Computed values

Compound  Space group  Case  Theory  Result  experiment
antifluorite dimagnesium stannide  Fm-3m, no. 225  -  MS2  volume 25.8 Å³/atom  volume 25.80 Å³/atom (diffraction)
germanium(IV) nitride (Ge3N4)  I-43d, no. 220  -  PBE+D3(BJ)  volume 11.6 Å³/atom  -
SnSiO4  P2_1, no. 4  +0.5% (010) biaxial strain  PBEsol  energy relative to the unstrained cell -0.044 meV/atom; mean in-plane stress, positive in tension 0.257 GPa  -
wurtzite AlSb  P63mc  -3% biaxial strain in the (0001) plane  PBEsol  volume 28.0 Å³/atom  unstrained AlSb (F-43m): volume 28.86 Å³/atom (diffraction)
ZrPbLa2O6  R-3, no. 148  -  PBE  formation energy -2.84 eV/atom  -
wurtzite magnesia  P6_3mc, no. 186  -  PBEsol  volume 11.8 Å³/atom  MgO (Fm-3m): volume 9.34 Å³/atom (296 K, diffraction)
NiPt2PdSi4  Pm, no. 6  [001], [100] shear strain component = +4.5%  PET-OMAD-S (machine-learned potential)  energy relative to the unstrained cell 9.160 meV/atom; shear stress 4.630 GPa  -
NbV2TiO8  Cmmm, no. 65  -  PBEsol  magnetic moment 0.25 μB/atom  -